Computed values

ordered MoS0.5SeTe0.5 (No. 156), +1% biaxial strain in the (0001) plane
functional: LDA+SOC
calculated bandgap: 0.31 eV

SrZnO2 (R-3m), +2% biaxial strain in the (10-10) plane
functional: DSH
calculated bandgap: 5.20 eV
observed: SrZnO2 (Pnma): band gap = 3.95 eV (nanostructure, optical absorption edge)

Ag1 Al2 Ba1 (No. 166)
functional: vdW-DF-C09
calculated bandgap: 0.00 eV

wolframite-type gallium tantalate
functional: HSE06
calculated bandgap: 5.15 eV
observed: band gap = 4.61 eV (powder, diffuse reflectance)

Co2 Y1 Zn1 (No. 51)
functional: LDA
calculated bandgap: 0.00 eV

Zn4Pb3Se3Te4 (R3m)
functional: HSE06
calculated bandgap: 0.42 eV

Ag2 Cr3 S8 Ta1 (No. 166), spins up-up-down
functional: MVS
calculated bandgap: 0.33 eV

Br3 F1 H2 Sc2 (No. 156)
functional: GW (G₀W₀@r2SCAN)
calculated bandgap: 4.91 eV

Fe11 Ir4 Mn1 (No. 221), +1.6% biaxial strain in the (001) plane
functional: WC
calculated bandgap: 0.00 eV

F9 Ga1 Sc2 (No. 164), -3.6% uniaxial strain along [0001]
functional: r²SCAN
calculated bandgap: 7.21 eV

Fe1 Pt2 Si1 (No. 69)
functional: v2-sregTM
calculated bandgap: 0.00 eV

Pt3 Sn1 Te8 (No. 10), -4.5% biaxial strain in the (010) plane
functional: TASK
calculated bandgap: 0.00 eV

ordered InAs0.2Sb0.8 (No. 166), at 6 GPa
functional: HSE06
calculated bandgap: 0.00 eV

Au1 In2 (No. 62), -3% biaxial strain in the (001) plane, other dimensions held
functional: PBEsol
calculated bandgap: 0.00 eV
observed: unstrained Au1 In2 (Fm-3m): band gap = 0 eV (a metal, no gap)

zirconium triselenide (ZrSe3) (No. 11), +2% biaxial strain in the (001) plane
functional: HSE03
calculated bandgap: 1.08 eV
observed: unstrained ZrSe3 (P21/m): band gap = 1.1 eV (single crystal, 295 K, optical absorption)

Ag1 F4 Ni1 (No. 14), spins parallel
functional: BEEF-vdW
calculated bandgap: 0.00 eV

chalcopyrite cadmium germanium arsenide (No. 122)
functional: MS2
remark: doubtful: the gap is so narrow that the bands may be crossed or inverted
calculated bandgap: 0.05 eV
observed: band gap = 0.55 eV (chalcopyrite)

Ti2ZnGa (P4/mmm), +1.2% biaxial strain in the (001) plane
functional: PBEsol+DMFT
calculated bandgap: 0.00 eV

As2 Cu1 O6 (No. 2), -2.4% uniaxial strain along [010]
functional: HSE06+D3
calculated bandgap: 3.92 eV

Sc2CF2 (P-3m1)
functional: M08-SO
calculated bandgap: 4.37 eV

ordered MgSnP1.5Sb0.5 (No. 5)
functional: HSE06
calculated bandgap: 1.51 eV

α-molybdenum diboride, -0.5% uniaxial strain along [1-100]
functional: PBEsol+DMFT
calculated bandgap: 0.00 eV
observed: unstrained MoB2 (hexagonal, P6/mmm): band gap = 0 eV (metallic, no gap)

Ca3Ga3Sn2VO14 (P321), on the lattice of Ca3Al3Sn2VO14
functional: HSE06
calculated bandgap: 3.23 eV

ordered Rb2Zn0.5Cd0.5Ge0.5Sn0.5 (No. 8), Cm order with 100% unlike pairs
functional: HSE06
calculated bandgap: 0.80 eV